According to r2SCAN, orthorhombic Sc₉Rh₁₂Hg₅ (space group Cmmm) has a mean atomic volume of 17.1 Å³/atom. According to r2SCAN, orthorhombic Mg₂Zn(211) (space group Ibam) has an E_vac − EF of 3.78 eV. According to r2SCAN, the (0001) surface of HfSeS (space group P-3m1) has a surface energy of 0.04 J/m^2. At the r2SCAN level, BaCaMgMoO6 (space group R3) shows a ΔHf of -2.84 eV atom⁻¹. At the r2SCAN level, a dilute Ti dopant in B20 CoSi (space group P2₁3) shows an E_sol(Ti_Si) of -0.68 eV, a solution energy of Ti on the Si site at saturation of 1.10 eV, a volume change per Ti atom substituting for Si of 4.9 Å³ and a Ti_Si–vacancy binding energy of 0.23 eV. According to r2SCAN, hexagonal KTa₂W₂N₅ (space group P6̄m2) has a percentage area of the main crystallographic form in the equilibrium habit of 64 %, an elongation of the equilibrium crystal shape of 1, an ECS sphericity of 0.73 and a formation energy ΔEf for a 5 nm crystallite of -0.727 eV atom⁻¹. At the r2SCAN level, tetragonal NdCoSiF (space group P4/nmm) shows a B0 of 127 GPa. According to r²SCAN+rVV10, hexagonal HoErTaB₆ (space group P6̄m2) (remark: 4f levels left out) has a calculated band-gap energy of 0.00 eV. According to r²SCAN+rVV10, rhombohedral SrPH (space group R3m) has a calculated smallest direct gap of 1.99 eV. At the r2SCAN level, Heᵢ in hexagonal LaPt₂Al (space group P6₃/mmc) shows a single-atom helium binding energy in the host of -1.08 eV, a partial atomic volume of a single added He atom of 4.0 Å³ and a ΔM_tot of the cell on adding one He atom of 0.00 μB. According to r2SCAN, orthorhombic Y₂ScNbO₇ (space group Imma) has a net spin moment of 0.00 Bohr magnetons per atom. At the r2SCAN level, κ-Co₃AlC(110) shows a surface energy of 2.51 J/m^2. At the r²SCAN+U ΔSCF, scaled to measurement level, tetragonal ordered Ba₀.₅Ca₀.₅Si₂O₅ (space group P4/ncc) (remark: in a strongly distorted host) shows an estimated E_abs (Ce³⁺, lowest 4f→5d) of 4.01 eV. According to r²SCAN+rVV10, tetragonal K₂Ir₈BeAl₅Ge₂ (space group I4/mmm) has a net spin moment of 0.00 Bohr magnetons per atom. At the PBEsol+DMFT at 600 K level, orthorhombic SmMnO₃ (space group Pnma) (double counting: following, kelvin: 600) (remark: 4f levels left out) shows a DMFT magnetic-ion character of the band-edge states (lesser of the two edge values, 0 if there is no gap or a broad band defines it) of 65 %. At the r2SCAN level, orthorhombic NaLiO(001) (space group Pnma) shows an ionization potential of 2.96 eV. According to HSE06 with spin-orbit coupling where it matters, averaged at 300 K, over all directions, monoclinic MgZnAl₂GeTe₃ (space group Pc) has an average hole effective mass (HSE06) of 0.41 m_e. According to RPBE, the (01-18) surface of Hf3TaC4 (space group R-3m) (slab: large) has a ΔE_H (RPBE) of -0.26 eV. At the r²SCAN+rVV10 level, CsAuTeS2 (space group C2/m) shows a G of 7 GPa and an elastic modulus of 18 GPa. At the r²SCAN+rVV10 level, hexagonal NaMoAs (space group P6₃/m) shows a ΔHf of -0.35 eV atom⁻¹. According to r2SCAN, orthorhombic Zr₃CoSi₃ (space group Pnma) has a mean atomic volume of 16.4 Å³/atom. At the r2SCAN level, Ba7LaCo3FeMo4O24 (space group R3m) shows a net spin moment of 0.30 Bohr magnetons per atom. According to r2SCAN, monoclinic MgCd₂O₃ (space group C2/m) has a B0 of 151 GPa. According to r2SCAN, tetragonal Ba₄Sc₂Nb₁₀O₁₇F₂ (space group I4/mmm) has a net spin moment of 0.00 Bohr magnetons per atom. According to an estimate of Ce³⁺'s light (r²SCAN+U ΔSCF and a learned potential's force constants), Cs16Rb8La8H4OF42 (space group P1) (site: La1) has an estimated Stokes shift of the Ce³⁺ emission of 0.36 eV and an estimated PL linewidth of each Ce(III) doublet component at T = 300 K of 336 meV. At the r2SCAN level, Ta2Ru4SnGe (space group P4/mmm) shows a ΔHf of -0.37 eV atom⁻¹. At the r²SCANh level, Cs8Sn7PoI8O48 (space group C2) shows a ΔHf of -1.05 eV atom⁻¹. At the HSE06 level, CuHg2PCl2 (space group I41/amd) shows a mean atomic volume of 29.3 Å³/atom. At the r2SCAN level, monoclinic TaW₃Ir₄Pt₄(131) (space group C2/m) shows a surface energy of 2.50 J/m^2. At the r2SCAN level, orthorhombic Mo₃N₅(001) (space group Cmcm) (remark: on (001), with the saddle 0.14 eV below the gas) shows an energy barrier for dissociating gaseous H₂O on the surface (r²SCAN) of 0.00 eV. At the r²SCAN+rVV10 level, trigonal GeSb₂O₆ (space group P312) shows a calculated density of 6.21 g/cm³, an energy relative to the most stable decomposition products of 100 meV atom⁻¹ and a cohesive energy Ec of 4.55 eV atom⁻¹. At the r²SCAN+U level, monoclinic Ge₂MoO₆(011) (space group P2₁/c) shows an ionization potential of 6.08 eV.